{"formula": "hexagonal Sc2Ge", "sg": "No. 194", "xc": "DFT (PBEsol)", "volume [Å³ per atom]": 19.0}
{"formula": "antifluorite Li2Te", "sg": "Fm-3m", "xc": "PBE+D3", "remark": "doubtful", "me* [m_e]": 0.30}
{"formula": "rock-salt TiN", "sg": "Fm-3m", "xc": "DFT (PBEsol)", "average DOS within approximately ±0.2 eV of the Fermi level [states/eV per atom]": 0.404, "mean carrier speed at the Fermi energy [10⁵ m/s]": 7.307, "direction-averaged Drude plasma frequency [eV]": 7.917, "direction-averaged resistivity scaling figure of merit (ρ0λ) [10⁻¹⁶ Ω m²]": 5.962, "experimental value": "plasma energy 7 eV"}
{"formula": "B11 TiCu", "xc": "DFT (PBEsol)", "heat of formation [eV atom⁻¹]": -0.15, "experimental value": "formation enthalpy -22.2 kJ/mol (powder, calorimetry)"}
{"formula": "cubic Li2PtSb", "sg": "No. 216", "xc": "DFT (PBEsol)", "average DOS within approximately ±0.2 eV of the Fermi level [states/eV per atom]": 0.300, "mean carrier speed at the Fermi energy [10⁵ m/s]": 8.374, "GH [GPa]": 33.11, "Young's modulus (Voigt–Reuss–Hill average) [GPa]": 88.48, "second-order elastic constant C11 [GPa]": 106.2, "second-order elastic constant C12 [GPa]": 81.85}
{"formula": "cubic potassium tantalum oxide", "xc": "PET-OMAD-S (machine-learned potential)", "volume [Å³ per atom]": 12.7, "experimental value": "volume 12.69 Å³/atom (298 K, diffraction)"}
{"formula": "cubic gallium(III) arsenide", "case": "(111) plane strained biaxially by -4.5%, remaining dimensions unchanged", "xc": "DFT (PBEsol)", "mh* (harmonic average over directions) [m_e]": 0.122, "strain energy [meV/atom]": 58.95, "⟨σ∥⟩ (tension positive) [GPa]": -9.851, "experimental value": "unstrained GaAs (zinc blende, F-43m): hole mass 0.5 m_e"}
{"formula": "AlB2-type zirconium diboride", "case": "7.5 GPa", "xc": "DFT (r2SCAN)", "volume [Å³ per atom]": 10.0, "experimental value": "ZrB2 (P6/mmm) at ambient pressure: volume 10.18 Å³/atom (diffraction)"}
{"formula": "rhombohedral NaNCO", "sg": "No. 160", "case": "(0001) biaxial strain, ε = +2.4%", "xc": "DFT-LDA", "strain energy [meV/atom]": 2.102, "⟨σ∥⟩ (tension positive) [GPa]": 1.052}
{"formula": "trigonal CaZn2Sb2", "sg": "No. 164", "case": "(0001) biaxial strain, ε = -2%", "xc": "DFT (r2SCAN)", "strain perpendicular to the (0001) plane [%]": 1.233}
{"formula": "PdSiGe", "sg": "I-4m2", "xc": "DFT (PBEsol)", "direction-averaged resistivity scaling figure of merit (ρ0λ) [10⁻¹⁶ Ω m²]": 8.130, "resistivity–mean free path product in the basal plane [10⁻¹⁶ Ω m²]": 8.507, "ρ × λ parallel to the c axis [10⁻¹⁶ Ω m²]": 7.469, "ν_VRH": 0.455, "polycrystalline longitudinal elastic wave velocity vl [km s⁻¹]": 4.314, "transverse sound velocity vt of the polycrystalline aggregate [km s⁻¹]": 1.235}
{"formula": "rhombohedral ordered Ga0.5In0.5N", "sg": "No. 160", "xc": "DFT (PBEsol)", "GH [GPa]": 70.03, "Young's modulus (Voigt–Reuss–Hill average) [GPa]": 182.7, "second-order elastic constant C11 [GPa]": 262.9, "second-order elastic constant C12 [GPa]": 101.3, "second-order elastic constant C13 [GPa]": 88.78}
{"formula": "alpha-magnesium hydride", "xc": "DFT (PBEsol)", "second-order elastic constant C33 [GPa]": 133.7, "second-order elastic constant C44 [GPa]": 36.68, "ν_VRH": 0.239, "polycrystalline longitudinal elastic wave velocity vl [km s⁻¹]": 8.124, "transverse sound velocity vt of the polycrystalline aggregate [km s⁻¹]": 4.756, "Debye temperature ΘD from the average sound velocity [K]": 728.7}
{"formula": "La2Se3", "sg": "P-3m1", "xc": "PBE0@PBE", "computed smallest valence-to-conduction band gap at the same k-point [eV]": 3.296, "experimental value": "La2Se3 (I-43d): band gap 2.3 eV"}
{"formula": "NaInO2", "sg": "R-3m", "case": "-0.75% uniaxial strain along [0001]", "xc": "PBE+D4", "volume [Å³ per atom]": 12.6}
{"formula": "rutile SnO2", "sg": "P42/mnm", "case": "-1% biaxial strain in the (001) plane", "xc": "revTPSS", "computed smallest valence-to-conduction band gap at the same k-point [eV]": 0.945, "experimental value": "unstrained SnO2 (rutile, P42/mnm): band gap 3.7 eV (0 K)"}
{"formula": "In", "sg": "I4/mmm", "xc": "DFT (PBE)", "direction-averaged resistivity scaling figure of merit (ρ0λ) [10⁻¹⁶ Ω m²]": 7.554, "resistivity–mean free path product in the basal plane [10⁻¹⁶ Ω m²]": 7.390, "ρ × λ parallel to the c axis [10⁻¹⁶ Ω m²]": 7.904, "ν_VRH": 0.452, "polycrystalline longitudinal elastic wave velocity vl [km s⁻¹]": 2.401, "transverse sound velocity vt of the polycrystalline aggregate [km s⁻¹]": 0.711, "experimental value": "Poisson's ratio 0.46 (face-centered tetragonal), longitudinal speed of sound 2.56 km/s (polycrystal, 293 K), transverse speed of sound 710 m/s (A6 (tetragonal))"}
{"formula": "SnSi7", "sg": "P3m1", "xc": "DFT (PBEsol)", "remark": "without LO-TO splitting", "highest phonon wavenumber at q = 0 (without LO–TO splitting) [1/cm]": 483}
{"formula": "cubic cadmium(II) fluoride", "xc": "MS2", "me* [m_e]": 0.38, "experimental value": "electron mass 0.4 m_e"}
{"formula": "MoSi2-type OsAl2", "case": "(110) biaxial strain, ε = -0.5%", "xc": "HSE06@PBE", "computed smallest valence-to-conduction band gap at the same k-point [eV]": 2.019}
{"formula": "hcp Hf", "sg": "P63/mmc", "xc": "vdW-DF-cx", "remark": "doubtful", "mean carrier speed at the Fermi energy [10⁵ m/s]": 3.593}
{"formula": "Föppl-structure lithium peroxide", "case": "(11-20) biaxial strain, ε = -3%", "xc": "AM05", "volume [Å³ per atom]": 7.8, "experimental value": "unstrained LiO (P63/mmc): volume 8.47 Å³/atom (diffraction)"}
{"formula": "AlB2-type vanadium diboride", "sg": "No. 191", "xc": "DFT (PBEsol)", "volume [Å³ per atom]": 7.7, "experimental value": "volume 7.82 Å³/atom (diffraction)"}
{"formula": "CuAu-ordered GaAlAs2", "sg": "P-4m2", "case": "+1.6% uniaxial strain along [001]", "xc": "DFT (PBE)", "remark": "doubtful", "me* [m_e]": 0.07}
{"formula": "B2 ruthenium aluminide", "case": "12 GPa", "xc": "PET-OMAD-S (machine-learned potential)", "GH [GPa]": 117.3, "Young's modulus (Voigt–Reuss–Hill average) [GPa]": 305.6, "second-order elastic constant C11 [GPa]": 369.8, "second-order elastic constant C12 [GPa]": 202.2, "second-order elastic constant C44 [GPa]": 147.0, "ν_VRH": 0.303, "experimental value": "RuAl (Pm-3m) at ambient pressure: shear modulus 106 GPa (polycrystal, experimental column of Table 8), Poisson's ratio 0.28 (polycrystal, experimental column of Table 8); RuAl (B2, Pm-3m) at ambient pressure: Young's modulus 267 GPa"}
{"formula": "cubic titanium dihydride", "xc": "DFT-LDA", "volume [Å³ per atom]": 6.8, "experimental value": "volume 7.42 Å³/atom (diffraction)"}
{"formula": "cubic boron nitride (BN)", "sg": "No. 216", "xc": "DFT-LDA", "mh* (harmonic average over directions) [m_e]": 0.526}
{"formula": "trigonal Zr2NbCN2", "sg": "No. 156", "xc": "DFT (PBEsol)", "average DOS within approximately ±0.2 eV of the Fermi level [states/eV per atom]": 0.310, "GH [GPa]": 175.9, "Young's modulus (Voigt–Reuss–Hill average) [GPa]": 435.7, "second-order elastic constant C11 [GPa]": 500.7, "second-order elastic constant C12 [GPa]": 143.4, "second-order elastic constant C13 [GPa]": 186.8}
{"formula": "rhombohedral calcium cyanamide (CaCN2)", "sg": "No. 166", "xc": "DFT (r2SCAN)", "computed smallest valence-to-conduction band gap at the same k-point [eV]": 4.837}
{"formula": "zinc blende aluminium phosphide", "case": "(001) biaxial strain, ε = +0.5%", "xc": "GFN1-xTB (tight binding)", "volume [Å³ per atom]": 21.6}
{"formula": "hexagonal nickel monosulfide (NiS)", "sg": "No. 194", "case": "at the lattice parameters of NiSe", "xc": "MACE-MPA-0 (machine-learned potential)", "second-order elastic constant C11 [GPa]": 24.92, "second-order elastic constant C12 [GPa]": 101.3, "second-order elastic constant C13 [GPa]": 38.19, "second-order elastic constant C33 [GPa]": 165.4, "second-order elastic constant C44 [GPa]": -2.90}
{"formula": "tetragonal ScAlIn2", "sg": "No. 123", "xc": "PET-OMAD-S (machine-learned potential)", "volume [Å³ per atom]": 20.3}